Simulation summary

Calculations on MnCuCo4Sn2 (P4/mmm, no. 123) (-0.75% biaxial strain in the (001) plane) with HISS (remark: doubtful: it relaxed to a cell whose proportions differ from the given one's by over 8%) yield a volume of 15 Å³/atom. Calculations on tetragonal Y<sub>2</sub>Sc<sub>2</sub>Ge<sub>2</sub>N (I4/mmm) with PET-OMAD-S (machine-learned potential) yield a volume of 19 Å³/atom. With r2SCAN+D3(BJ), we obtain for monoclinic C<sub>16</sub>H<sub>6</sub>S<sub>6</sub> (C2/c) (pressurized to 1.5 GPa) a volume of 12 Å³/atom. In experiments on C16H6S6 (C2/c) at ambient pressure, the volume is 12.73 Å³/atom (160 K, diffraction). Calculations on Be2GeSiBi4 (I-4) with PBEsol yield a volume of 27 Å³/atom.